Simulation summary

orthorhombic Fe₄Ti₆GeC₆As in Pmm2; r2SCAN meta-GGA; volume: 11.1 Å³/atom
Sr8CoBi3N3 in P4/mmm; r2SCAN+rVV10; volume: 26.6 Å³/atom
orthorhombic Pd₁₁Ni₃Sb₂ in Pmmn; r2SCAN meta-GGA; volume: 14.7 Å³/atom
Mn4Ni in I4/m; r2SCAN meta-GGA; volume: 13.8 Å³/atom
BaWCu2 in R-3m; r2SCAN meta-GGA; volume: 24.2 Å³/atom
tetragonal TaMgSbO₆ in P4₂nm; r2SCAN+rVV10; volume: 11.3 Å³/atom
triclinic V₂CrFeO₈ in P1; r2SCAN+U; volume: 10.3 Å³/atom
tetragonal CuPd₂IrMn₂ in P4/mmm; r2SCAN meta-GGA; volume: 13.9 Å³/atom
monoclinic GaCoBi₂O₆ in P2₁/m, no spin; r2SCAN+U+rVV10; volume: 12.7 Å³/atom
SrNbWTe5 in P-1; r2SCAN meta-GGA; volume: 30.3 Å³/atom
tetragonal MoAgPO₄F₂ in I4̄; r2SCAN+rVV10; volume: 14.3 Å³/atom
cubic AlWNi₂ in Fm3̄m; r2SCAN meta-GGA; volume: 12.6 Å³/atom
β-silver orthovanadate; r2SCAN meta-GGA; volume: 15.2 Å³/atom; vs experiment: Ag3VO4 (C2/c): volume = 14.58 Å³/atom (100 K, diffraction)
orthorhombic Ir₂CuO₅ in Pmma; r2SCAN meta-GGA; volume: 11.0 Å³/atom
rhombohedral Zn₁₆NiSc₂ in R3m; r2SCAN meta-GGA; volume: 14.7 Å³/atom
rhombohedral aluminum selenide in R3m; r2SCAN+rVV10; volume: 23.0 Å³/atom; vs experiment: Al2Se3 (Cc): volume = 24.63 Å³/atom (diffraction)